triclinic C14H6Mn2O6 (No. 2), P = 3 GPa
functional: r2SCAN+rVV10
V/N: 9.9 Å3/atom
lab value: C14H6Mn2O6 (P-1) at ambient pressure: volume 12.14 Å³/atom (150 K, diffraction)

orthorhombic PbMg3H2 (No. 63)
functional: HISS
V/N: 16.0 Å3/atom

tetragonal Al5Ni4Ta (No. 123)
functional: DFT (r2SCAN)
V/N: 12.7 Å3/atom

Ag12Al5In (P-62m)
functional: DFT (r2SCAN)
V/N: 16.9 Å3/atom

tetragonal AlCoCr6 (No. 123)
functional: DFT (PBEsol)
remark: doubtful
V/N: 11.5 Å3/atom

tetragonal InFe6Sb (No. 123), (001) biaxial strain, ε = +3.6%
functional: hybrid DFT (HSE06)
remark: doubtful
V/N: 15.0 Å3/atom

orthorhombic C10H4F2O2Se (No. 62)
functional: r2SCAN+D3(BJ)
V/N: 11.4 Å3/atom

MgZnMo2P4 (P-3m1)
functional: MACE-MPA-0 (machine-learned potential)
V/N: 15.7 Å3/atom

KVN2 (Fd-3m)
functional: SG4
V/N: 17.3 Å3/atom

Cs2PbHgCl6 (Fm-3m), -2.4% uniaxial strain along [111]
functional: PET-MAD-S 1.6+D3(BJ) (machine-learned potential)
V/N: 32.3 Å3/atom

rhombohedral CdSrSSe (No. 160)
functional: DFT (r2SCAN)
V/N: 25.2 Å3/atom

NiAs-type SnPt
functional: DFT (r2SCAN)
V/N: 20.3 Å3/atom
lab value: volume 19.91 Å³/atom (diffraction)

cubic GaFe2Ti (No. 225), (001) biaxial strain, ε = +0.75%
functional: MACE-MPA-0 (machine-learned potential)
V/N: 12.6 Å3/atom
lab value: unstrained GaFe2Ti (Fm-3m): volume 12.54 Å³/atom (diffraction)

Ag3AsO4 (P-43n)
functional: SG4
V/N: 14.2 Å3/atom
lab value: volume 14.31 Å³/atom (diffraction)

tetragonal S (No. 139)
functional: optPBE-vdW
V/N: 23.6 Å3/atom
lab value: S (Fddd): volume 25.32 Å³/atom (diffraction)

La2AuAgSi2 (P-6m2)
functional: DFT (PBEsol)
V/N: 22.6 Å3/atom